DFT results

formula	symmetry	case	functional	remark	result	experiment
ordered In0.2Ga0.8As	I-4, no. 82	-	PET-OMAD-S (machine-learned potential)	-	lowest zone-center optical phonon frequency (negative if imaginary) 69.20 cm^-1; orientation-averaged phonon thermal conductivity at room temperature 15.25 W m⁻¹ K⁻¹; κL perpendicular to c at room temperature 15.54 W m⁻¹ K⁻¹; κL along the c axis at room temperature 14.65 W m⁻¹ K⁻¹; direction-averaged lattice contribution to the thermal conductivity at room temperature with every element isotopically pure 15.33 W m⁻¹ K⁻¹	-
NiCu5Pt2	I4/mmm, no. 139	-	r2SCAN+rVV10	-	average DOS within approximately ±0.4 eV of the Fermi level 0.786 states/eV per atom; mixing energy relative to PtNi3 and PtCu3 in the Pm-3m structure 33.70 meV/atom	-
SrCuSi	P63/mmc	-	DFT (PBEsol)	-	bulk resistivity at room temperature 22.9 μΩ·cm	-
ordered Sn0.25Ge0.75	Cm, no. 8	-	SCAN	-	average DOS within approximately ±0.4 eV of the Fermi level 0.049 states/eV per atom	-
Heusler SnPd2Y	-	at a pressure of 5 GPa	DFT (PBEsol)	-	mean atomic volume 18.1 A^3/atom	SnPd2Y (Fm-3m) at ambient pressure: volume 18.81 Å³/atom (diffraction)
Mg5SSe4	R3m	-	SevenNet-l3i5+D3(BJ) (machine-learned potential)	without LO-TO splitting	highest optical phonon frequency at Γ 373 cm^-1	-
AgNO3 (lunar caustic)	R-3c, no. 167	[0001], [11-20] shear strain component = +4.5%	r2SCANh	-	computed band gap 2.95 eV	-
Cr2In	I4/mmm	-	r2SCAN meta-GGA	-	lowest zone-center optical phonon frequency (negative if imaginary) 165.4 cm^-1	-